{"compound": "spinel CdO₄Rh₂", "system": "at the lattice parameters of ZnRh₂O₄", "method": "HSE06", "theoretical energy gap [eV]": 2.9}
{"compound": "GaAl4As4Sb", "space_group": "Imm2", "method": "HSE12", "theoretical energy gap [eV]": 2.0}
{"compound": "LiNi₄Sb", "space_group": "C2/m", "method": "r2SCAN+rVV10", "theoretical energy gap [eV]": 0.0}
{"compound": "Y2C3N6", "space_group": "C2/m", "method": "HSE06", "theoretical energy gap [eV]": 3.6}
{"compound": "AlZn₃", "space_group": "Cmmm", "method": "AM05", "theoretical energy gap [eV]": 0.0}
{"compound": "BaO₃Sn", "space_group": "Imma", "method": "HSE06", "theoretical energy gap [eV]": 2.6, "expt.": "BaO3Sn (perovskite, Pm-3m): band gap = 3.2 eV"}
{"compound": "AlGa₂N₃", "space_group": "Cmc2₁", "method": "PBEsol", "theoretical energy gap [eV]": 2.6, "expt.": "AlGa2N3 (alloy, P63mc): band gap = 4.09 eV (film, photoluminescence peak)"}
{"compound": "Co₂GeTi", "space_group": "I4/mmm", "method": "PBEsol+DMFT", "theoretical energy gap [eV]": 0.0}
{"compound": "O₃W", "space_group": "Pbcm", "system": "-0.75% axial strain in the [100] direction", "method": "HISS+SOC", "theoretical energy gap [eV]": 3.3, "expt.": "unstrained O3W (P21/c): band gap = 2.7 eV"}
{"compound": "AlGaN₃Sc", "space_group": "I4mm", "method": "DD-RSH-CAM", "theoretical energy gap [eV]": 2.2}
{"compound": "Cd₂MnTe₃", "space_group": "P6₃mc", "method": "HSE06", "remark": "not the ground state", "theoretical energy gap [eV]": 1.6}
{"compound": "NiRhZr₆", "space_group": "Pm3̄", "method": "r2SCAN+rVV10", "theoretical energy gap [eV]": 0.0}
{"compound": "Cs₂O₄PbZn₂", "space_group": "C2/m", "method": "PBEsol", "theoretical energy gap [eV]": 1.6}
{"compound": "MgSe₂TeZn₂", "space_group": "Cm", "method": "TASK", "theoretical energy gap [eV]": 3.1}
{"compound": "CdSiAsN", "space_group": "I212121", "method": "MS-B86bl", "theoretical energy gap [eV]": 0.0}
{"compound": "BaCaO₂", "space_group": "P4/mmm", "method": "HSE06", "theoretical energy gap [eV]": 3.5}